Computed values

* SnSi3 (P3m1), Ga substituting for Sn, 1 in 9: r²SCAN+rVV10 (remark: doubtful: it includes the strain energy of another functional's geometry) substitution energy E_sub -0.44 eV
* ZrMoN2 (P-6m2), (11-20) surface, 4.5 Å film: r2SCAN surface energy per unit area 1.75 J/m2
* IrGe (Pnma, No. 62): MACE-MPA-0 (machine-learned potential) average volume per atom 15.9 Å³/atom; vs experiment: volume 15.37 Å³/atom (diffraction)
* WNbSe₂Te₂ (P3m1, No. 156), Nb-site Bi, on 1 of 4 sublattice sites: PBE+D3(BJ) lattice constant a 3.503 angstrom, lattice constant c 13.32 angstrom, average distance from the impurity site to the 6 nearest atoms 2.914 angstrom, volume change per atom 3.792 %
* WS₂ (P6₃/mmc, No. 194), S-site I, on 1 of 16 sublattice sites: PBE+D3(BJ) substitution energy E_sub 2.40 eV
* HfZrTi2N4 (I-4m2), Bi substituting for Ti (site 2 of 2), 1 in 8: LDA (remark: doubtful: it includes the strain energy of another functional's geometry) substitution energy E_sub 8.07 eV
* WMoTe₄ (P-6m2, No. 187): r2SCAN calculated maximum gap around the Fermi energy 0.854 eV, calculated energy gap between occupied and unoccupied states 0.854 eV
* Heusler ScCu₂In, In-site Al, on 1 of 8 sublattice sites: PBE density of electronic states g(E) within roughly 0.4 eV on either side of the Fermi level 0.372 states/eV per atom
* LaSn₂ (100) surface (Cmmm, No. 65), film thickness 4.5 Å: PBEsol surface energy per unit area 0.95 J/m2
* Mg₂Ag₅ (001) surface (C2/m, No. 12), film thickness 13.2 Å: PBE surface energy per unit area 0.99 J/m2
* 2H-SnS₂: LDA (remark: doubtful: it includes the strain energy of another functional's geometry) E_f -0.51 eV atom⁻¹; vs experiment: formation enthalpy -167 kJ/mol, or -0.577 eV/atom (298 K)
* Cu3In2AlO6 (C2/m): PBEsol Θ_D (elastic) 401.8 K